Calculated properties

Q: What does GW (G0W0 from LDA) give for ordered Sn0.5Ge0.5O2 [Cmmm] (+4.5% uniaxial strain along [100])?
A: The calculated smallest direct gap is 2.490 eV.

Experimentally, InP (P63mc) has a band gap of 1.42 eV (nanostructure, 300 K, photoluminescence).
Task: estimate the B3PW91 result for wurtzite InP [P63mc] (+2.25% shear strain between [11-20] and [1-100]).
Answer: calculated smallest direct gap 1.417 eV

Task: estimate the HSE06 result for NaMn2InS4 [I-42m].
Answer: calculated smallest direct gap 3.283 eV and largest spin moment on one atom 4.413 μB

Q: What does GW (G0W0 from PBE) give for YSc2InN4 [P2/m] (+1% uniaxial strain along [001])?
A: The calculated smallest direct gap is 1.486 eV.